Crystal, Symmetry, System, Theory, Remark, Result, measured
barium copper oxide Ba2CuO3, "Immm, no. 71", "(001) slab, t_film = 19.5 Å", LDA+U, -, electron work function 2.20 eV, -
rock-salt rubidium hydride, "Fm-3m, no. 225", "(110) slab, t_film = 6.3 Å", r²SCAN+rVV10, -, CBM depth below vacuum 0.74 eV, -
intermetallic InGaAl2, "Pm, no. 6", -, r2SCAN meta-GGA, -, DOS near EF (about ±0.4 eV) 0.374 states/eV per atom, -
CsLaS2, R-3m, "neutral La vacancy, under +2% of biaxial strain in the (0001) plane (on the ordered crystal's own axes), 28-atom cell, from the pure elements", DFT (PBE), doubtful: it includes the strain energy of another functional's geometry, E_form 9.83 eV, -
1T-MnLi2O2, -, "(0001) slab, t_film = 20.9 Å", PBE+U, doubtful: it includes the strain energy of another functional's geometry, specific surface energy 0.38 J m⁻², -
Cu3Al5, Pm, -, PBE+D3, -, DOS near EF (about ±0.4 eV) 0.317 states/eV per atom, -
PtRh2Co3, P1, -, r2SCAN meta-GGA, -, atomic volume 12.8 Å³ per atom, -
chalcopyrite copper gallium disulfide, -, "Ga_i[0] defect, 32-site supercell, all Δμ = 0 relative to the elemental phases", DFT (PBEsol), -, E_form 3.32 eV, -
BiSbSeTe2, "P2/m, no. 10", "2D sheet, 1L", PBE+D3(BJ), -, calculated lowest direct band-gap energy E_dir 1.032 eV, -
hafnium vanadium oxide HfVO4, "P2_1/c, no. 14", -, PET-OMat-S (machine-learned potential), -, bulk modulus K 211 GPa, -
intermetallic CaHfNi10, "P6/mmm, no. 191", "Cd_Ni defect (site 1 of 3), 3.33% Cd doping", DFT (PBEsol), doubtful, net magnetic moment of the simulation cell (spin only) 6.291 μ_B, -
rock-salt NaF, Fm-3m, -, PW91, -, atomic volume 12.8 Å³ per atom, "volume 12.44 Å³/atom (303 K, diffraction)"
intermetallic FeCoPd4, "Cm, no. 8", -, EAM (force field), -, atomic volume 13.8 Å³ per atom, -
vanadium disilicide, -, "thin (0001)-oriented layer, t ≈ 11 Å, outermost V atoms replaced with Ti", DFT (PBEsol), doubtful, electron work function 3.66 eV, -
intermetallic Zr2NiZnAl2, "C2/m, no. 12", -, DFT (PBEsol), -, unit cell dimension a 9.912 Å; b lattice parameter 3.801 Å; c 5.251 Å; ρ 6.054 g/cm^3; nearest-neighbor distance averaged over all atoms 2.555 Å; conventional-cell β 91.94 deg, -
orthorhombic nickel germanide, "Pnma, no. 62", "(001) slab, t_film = 5.7 Å", DFT (PBEsol), -, nearest-neighbor distance averaged over all atoms 2.317 Å; extent of the slab's atomic coordinates along the surface normal 4.458 Å; shortest interatomic distance d_min 2.303 Å, -
molybdenum tungsten boride MoWB8, "P-1, no. 2", -, MACE-MPA-0 (machine-learned potential), -, atomic volume 8.6 Å³ per atom, -
tantalum niobium oxide Ta3NbO10, "Amm2, no. 38", "Va_O[0] defect (site 5 of 6), 28-site supercell, all Δμ = 0 relative to the elemental phases", DFT (PBEsol), -, E_form 6.01 eV, -
TiSi, Cmmm, "Zr substituting for Ti, 25% Zr", RPBE, -, DOS near EF (about ±0.4 eV) 0.628 states/eV per atom, -
Ge2SnSiO8, "P1, no. 1", "Si_Ge[0] defect (site 1 of 2), 36-site supercell, all Δμ = 0 relative to the elemental phases", DFT (PBE), doubtful: it includes the strain energy of another functional's geometry, E_form -3.76 eV, -
MoPAs, "Cmc2_1, no. 36", "(010) slab, t_film = 5.8 Å", DFT (PBEsol), -, DOS near EF (about ±0.2 eV) 0.823 states/eV per atom, -
cobalt platinum silicide CoPtSi2, "P2_1, no. 4", "(001) slab, t_film = 14.4 Å", DFT (PBEsol), doubtful: it includes the strain energy of another functional's geometry, specific surface energy 1.28 J m⁻², -
InGaMgO4, R3m, -, DFT (PBEsol), -, unit cell dimension a 3.345 Å; c 25.30 Å; ρ 5.542 g/cm^3; nearest-neighbor distance averaged over all atoms 1.988 Å; average distance between Mg and its 4 nearest neighbours 1.984 Å, -
Zr3TiN2, Amm2, "(010) surface, 3.8 Å film", r2SCAN meta-GGA, -, DOS near EF (about ±0.2 eV) 0.860 states/eV per atom, -
Sn3GeO8, Immm, "neutral O vacancy (site 1 of 3), 24-atom cell, from the pure elements", DFT-LDA, doubtful: it includes the strain energy of another functional's geometry, E_form 4.63 eV, -
intermetallic Mg6CdIn, "P4/mmm, no. 123", -, DFT (PBE), -, atomic volume 22.5 Å³ per atom, -
stannous sulfate, "Pnma, no. 62", "2D sheet, 2L", rev-vdW-DF2, -, CBM depth below vacuum 4.45 eV, -
GaAlAsSb, Pmm2, -, PET-OMat-S (machine-learned potential), -, atomic volume 26.8 Å³ per atom, -
ferrous fluoride, "P4_2/mnm, no. 136", -, DFT (PBEsol), not the ground state, magnetic moment per atom 1.33 μ_B/atom, "FeF2 (amorphous): saturation moment per atom 1.3 μB (film, approximate; saturated at high field, below 21 K, magnetization)"
Na6CuAgO4, R-3, -, MACE-MPA-0 (machine-learned potential), -, bulk modulus K 41 GPa, -
hexagonal nickel(II) telluride, -, -, DFT-LDA, doubtful: it includes the strain energy of another functional's geometry, formation energy per atom -0.24 eV/atom, "formation enthalpy -37.6 kJ/mol (NiAs type, 298 K)"
strontium calcium nitride SrCaN, "P2/m, no. 10", "(110) slab, t_film = 12.6 Å", r2SCAN meta-GGA, -, nearest-neighbor distance averaged over all atoms 2.421 Å; extent of the slab's atomic coordinates along the surface normal 11.31 Å; shortest interatomic distance d_min 2.317 Å, -